Calculated properties

We ran the RPA on formation and cohesion (on PBEsol's orbitals) on TiNi6Si (P4/mmm) (remark: from hcp Ti) and found that its ACFDT-RPA formation energy is -0.40 eV per atom.
When B1 ScAs is calculated with the RPA on formation and cohesion (on PBE's orbitals), the ACFDT-RPA formation energy is -1.47 eV per atom and the atomisation energy per atom within the random phase approximation (RPA) is 4.71 eV per atom. In the lab, it shows a formation enthalpy of -268 kJ/mol (298 K, thermochemical tables) and a cohesive energy of 945 kJ/mol (heats of formation).
When ZrPt (Cmcm) is calculated with the RPA on formation and cohesion (on PBEsol's orbitals) (remark: from hcp Zr), the ACFDT-RPA formation energy is -1.13 eV per atom. Experiment gives ZrPt (Cmcm) a formation enthalpy of -190 kJ/mol.
When Fe2P-type Pd2Si is calculated with the RPA on formation and cohesion (on PBEsol's orbitals), the ACFDT-RPA formation energy is -0.70 eV per atom and the atomisation energy per atom within the random phase approximation (RPA) is 4.50 eV per atom. In the lab, Pd2Si (P-62m) shows a formation enthalpy of -240.2 kJ/mol.
When Sc2SnC MAX phase is calculated with the RPA on formation and cohesion (on PBEsol's orbitals) (remark: from white Sn), the ACFDT-RPA formation energy is -0.81 eV per atom.
We ran the RPA on formation and cohesion (on PBEsol's orbitals) on Pd2B (Pnnm) and found that its ACFDT-RPA formation energy is -0.26 eV per atom and its atomisation energy per atom within the random phase approximation (RPA) is 4.45 eV per atom.
When L12 ZrRh3 (#221) is calculated with the RPA on formation and cohesion (on PBEsol's orbitals) (remark: from hcp Zr), the ACFDT-RPA formation energy is -0.70 eV per atom.
We ran the RPA on formation and cohesion (on PBEsol's orbitals) on MgPd intermetallic (#123) and found that its ACFDT-RPA formation energy is -0.75 eV per atom and its atomisation energy per atom within the random phase approximation (RPA) is 3.20 eV per atom.
When AgCuS4 (P2/m) is calculated with the RPA on formation and cohesion (on PBEsol's orbitals), the ACFDT-RPA formation energy is -0.06 eV per atom and the atomisation energy per atom within the random phase approximation (RPA) is 2.84 eV per atom.
When Sb2O5 (#15) is calculated with the RPA on formation and cohesion (on PBEsol's orbitals), the ACFDT-RPA formation energy is -1.36 eV per atom and the atomisation energy per atom within the random phase approximation (RPA) is 3.85 eV per atom. In the lab, it shows a formation enthalpy of -232 kcal/mol, or -1.44 eV/atom (298 K) and a cohesive energy of 4.2 eV per atom.
We ran the RPA on formation and cohesion (on PBEsol's orbitals) on Sr3TiO5 (strontium titanium oxide) (#123) (remark: from hcp Ti) and found that its ACFDT-RPA formation energy is -3.20 eV per atom.
When Li8SnSi (lithium tin silicide) (#160) is calculated with the RPA on formation and cohesion (on r²SCAN's orbitals) (remark: from white Sn), the ACFDT-RPA formation energy is -0.28 eV per atom.
We ran the RPA on formation and cohesion (on PBEsol's orbitals) on LaYGe3 (lanthanum yttrium germanide) (#67) and found that its ACFDT-RPA formation energy is -0.79 eV per atom.
When LaPt2Al intermetallic (#194) is calculated with the RPA on formation and cohesion (on PBEsol's orbitals), the ACFDT-RPA formation energy is -1.10 eV per atom.
When BaCd2Sb2 (barium cadmium antimonide) (#164) is calculated with the RPA on formation and cohesion (on PBEsol's orbitals), the ACFDT-RPA formation energy is -0.64 eV per atom and the atomisation energy per atom within the random phase approximation (RPA) is 2.44 eV per atom.
We ran the RPA on formation and cohesion (on PBEsol's orbitals) on CsAlO2 (cesium aluminum oxide) (#227) and found that its ACFDT-RPA formation energy is -2.80 eV per atom and its atomisation energy per atom within the random phase approximation (RPA) is 4.97 eV per atom.
We ran the RPA on formation and cohesion (on PBEsol's orbitals) on Ag3NbS4 (silver niobium sulfide) (#215) and found that its ACFDT-RPA formation energy is -0.46 eV per atom.
We ran the RPA on formation and cohesion (on PBEsol's orbitals) on YCu4Hg intermetallic (#216) and found that its ACFDT-RPA formation energy is -0.31 eV per atom and its atomisation energy per atom within the random phase approximation (RPA) is 3.18 eV per atom.
We ran the RPA on formation and cohesion (on PBEsol's orbitals) on PtBe5 intermetallic (#186) and found that its ACFDT-RPA formation energy is -0.47 eV per atom.
When Ca2Pt2Hg intermetallic (#71) is calculated with the RPA on formation and cohesion (on PBEsol's orbitals), the ACFDT-RPA formation energy is -0.80 eV per atom.
We ran the RPA on formation and cohesion (on PBEsol's orbitals) on Zr2Pt intermetallic (#140) (remark: from hcp Zr) and found that its ACFDT-RPA formation energy is -0.78 eV per atom.
When Li3Ni2GaGe2 (R3m) is calculated with the RPA on formation and cohesion (on PBEsol's orbitals), the ACFDT-RPA formation energy is -0.35 eV per atom.
When RbAlF4 (P-62m) is calculated with the RPA on formation and cohesion (on PBEsol's orbitals), the ACFDT-RPA formation energy is -3.55 eV per atom and the atomisation energy per atom within the random phase approximation (RPA) is 4.61 eV per atom.
We ran the RPA on formation and cohesion (on PBEsol's orbitals) on orthorhombic ZnSiN2 (#33) and found that its ACFDT-RPA formation energy is -0.88 eV per atom and its atomisation energy per atom within the random phase approximation (RPA) is 4.64 eV per atom.
When YAuSn intermetallic (#186) is calculated with the RPA on formation and cohesion (on PBEsol's orbitals) (remark: from white Sn), the ACFDT-RPA formation energy is -0.92 eV per atom.
We ran the RPA on formation and cohesion (on PBEsol's orbitals) on B3 BeS and found that its ACFDT-RPA formation energy is -1.30 eV per atom and its atomisation energy per atom within the random phase approximation (RPA) is 4.24 eV per atom. In experiments on BeS (F-43m), the formation enthalpy is -55.8 kcal/mol (298 K) and the cohesive energy is 824 kJ/mol, or 4.27 eV per atom (heats of formation).
When KVN2 (I-42d) is calculated with the RPA on formation and cohesion (on r²SCAN's orbitals), the ACFDT-RPA formation energy is -0.68 eV per atom.
When NaLi5B2N4 (#65) is calculated with the RPA on formation and cohesion (on PBEsol's orbitals), the ACFDT-RPA formation energy is -0.84 eV per atom and the atomisation energy per atom within the random phase approximation (RPA) is 4.06 eV per atom.
When SrPtSi3 (strontium platinum silicide) (#107) is calculated with the RPA on formation and cohesion (on PBEsol's orbitals), the ACFDT-RPA formation energy is -0.63 eV per atom.
When VP2 (vanadium phosphide) (#12) is calculated with the RPA on formation and cohesion (on PBEsol's orbitals), the ACFDT-RPA formation energy is -0.64 eV per atom and the atomisation energy per atom within the random phase approximation (RPA) is 4.56 eV per atom.
We ran the RPA on formation and cohesion (on PBEsol's orbitals) on epsilon-NiIn (remark: from fcc In) and found that its ACFDT-RPA formation energy is -0.20 eV per atom. Measurements on it find a formation enthalpy of -47.3 kJ/mol (at 298 K).
When orthorhombic Ni3Sb is calculated with the RPA on formation and cohesion (on PBEsol's orbitals), the ACFDT-RPA formation energy is -0.16 eV per atom. In experiments on it, the formation enthalpy is -75.3 kJ/mol, or -0.195 eV/atom (δ).